With HSE, we obtain for Hf₂S₂SeTe (Pm) (Pm chemical order, 60% hetero-pairs) (remark: doubtful: a label or description may not fit the structure that was computed) a computed E_gap of 0.55 eV.
Calculations on Ba3As2O8 (R-3m) with HSE12s yield a computed E_gap of 6.65 eV.
With HSE, we obtain for Au₂V (Cmcm) (-4.5% [100] uniaxial strain) (remark: doubtful) a computed E_gap of 0.00 eV.
Calculations on Cd₄S₄SeZn (P1) (-0.5% [010] uniaxial strain) with GGA-PBEsol yield a computed E_gap of 1.01 eV.
With DFT-LDA, we obtain for Ag4WO5 (I4/m) (-1% biaxial strain in the (001) plane) a computed E_gap of 0.00 eV.
Calculations on CuF₄Sr (I4/mcm) with DFT-LDA yield a computed E_gap of 0.70 eV.
Calculations on CoO₃Sn (R-3) (-2% [0001] uniaxial strain) with HSE yield a computed E_gap of 2.73 eV.
Calculations on AsCu₃Te₄ (Pmn2₁) (biaxial ε∥ = -0.75%, (001) plane) with GGA-PBEsol yield a computed E_gap of 0.00 eV.
Calculations on In₂Sn₇ (P-31m) with HSE yield a computed E_gap of 0.00 eV.
With HSE, we obtain for BeSeTeZn (Pmm2) (-3% (010) biaxial strain, out-of-plane dimension fixed) a computed E_gap of 2.08 eV.
Calculations on AgF₆Ti (Fm-3m) with r2SCAN-L yield a computed E_gap of 0.00 eV.
Calculations on PtS₆Se₂Zr₃ (R-3m) (-0.8% [0001] uniaxial strain) with HSE yield a computed E_gap of 0.99 eV.
Calculations on Ga₂Mg₂O₅ (P6₃/mmc) (in the Mg₂In₂O₅ lattice) with r²SCAN yield a computed E_gap of 1.85 eV.
With r²SCAN, we obtain for AsGaSZn (R3m) (+1.6% (0001) biaxial strain, out-of-plane dimension fixed) a computed E_gap of 1.38 eV.
Calculations on Se₅Ta (Cmcm) with HSEsol yield a computed E_gap of 0.00 eV.
When Ba2BiLaO6 (monoclinic double perovskite, C2/m) is measured, the optical gap is 1.77 eV (powder, diffuse reflectance). With DSH, we obtain for Ba₂BiLaO₆ (R-3) a computed E_gap of 4.54 eV.
With HSE06+D3(BJ), we obtain for C9H8BrNTe (P-1) a computed E_gap of 1.62 eV.
Calculations on Cl₃KNa₂ (P-3m1) with AK13 yield a computed E_gap of 9.90 eV.
Calculations on 2H-BaNiO₃ (P6₃/mmc) (biaxial ε∥ = +1%, (0001) plane) with HSE yield a computed E_gap of 3.22 eV.
Calculations on Ge₃Y (Cmcm) (at 8 gigapascals) with vdW-DF-cx yield a computed E_gap of 0.00 eV.
With GGA-PBEsol, we obtain for Ba2VO3H (Immm) a computed E_gap of 0.21 eV.
In experiments on unstrained Mg2O4Si (forsterite, Pnma), the band gap is 8.4 eV (single crystal). With M06-2X, we obtain for beta-Mg₂O₄Si (biaxial ε∥ = +2.4%, (001) plane) a computed E_gap of 9.65 eV.
With AM05, we obtain for ordered Si₁.₅Ge₀.₅C (C222) (at 6 gigapascals) a computed E_gap of 0.00 eV.
With PBEsol+D3(BJ), we obtain for As₄BeGeSiZn (C2) (C2 site ordering) a computed E_gap of 0.72 eV.
With HSE, we obtain for AsBi₂K₈Rb₄Sb (Imm2) (at 4 gigapascals) a computed E_gap of 1.01 eV.
With rSCAN, we obtain for Ag₂Cl₆KP (R3) (biaxial ε∥ = +1%, (0001) plane) a computed E_gap of 2.96 eV.
In the lab, unstrained MgGeO3 (Pbca) shows an optical gap of 5.68 eV (polycrystal, 295 K, diffuse reflectance). Calculations on MgGeO3 (P21/m) (+3% uniaxial strain along [010], other dimensions held) with vdW-DF-cx yield a computed E_gap of 3.03 eV.
Calculations on InS₂Sc (R3m) (at 2 gigapascals) with DFT-LDA (remark: doubtful: the gap is so narrow that the bands may be crossed or inverted) yield a computed E_gap of 0.02 eV.
As measured, Ag3CuS2 (jalpaite, I41/amd) has a band gap of 1.05 eV (298 K, direct). Calculations on Ag₃CuS₂ (I4₁/a) with HSE yield a computed E_gap of 2.00 eV.
Calculations on C₁₆H₁₂O₂S₉ (P-1) with HSE06+D3(BJ) yield a computed E_gap of 1.91 eV.
Calculations on LaMnP2 (R-3m) (on the lattice of LaTiP2) with optB88-vdW yield a computed E_gap of 0.00 eV.
With HSE06+D3, we obtain for C₁₂H₈O₂S (C2/c) (at 1 gigapascals) a computed E_gap of 3.70 eV.